With r2SCAN, we obtain for In2AlGa3P4As2 in C2 a longitudinal speed of sound in a polycrystal of 5.478 km/s, a transverse speed of sound in a polycrystal of 3.124 km/s and an elastic Debye temperature of 364.3 K. Calculations on the (001) surface of Au8AgIn2 in Immm (11.8 Å film) with r2SCAN yield a computed band gap of 0.00 eV. Calculations on the neutral point defect Vac_Ta (site 2 of 3) in VNbTa4N6 in P-6 (36-atom supercell) with PBEsol yield a density of states within about 0.4 eV of the Fermi level of 0.242 states/eV per atom. With r²SCAN+rVV10, we obtain for AlFeCo2 in Fm-3m a density of states within about 0.4 eV of the Fermi level of 0.363 states/eV per atom, a spin polarisation near the Fermi level of 0.85 % and a largest spin moment on one atom of 2.941 μB. When CoFe0.5Al0.5 (Pm-3m) is measured, the ordered moment is 2.68 μB (film, 10 nm, for Fe, 300 K, XMCD sum rules).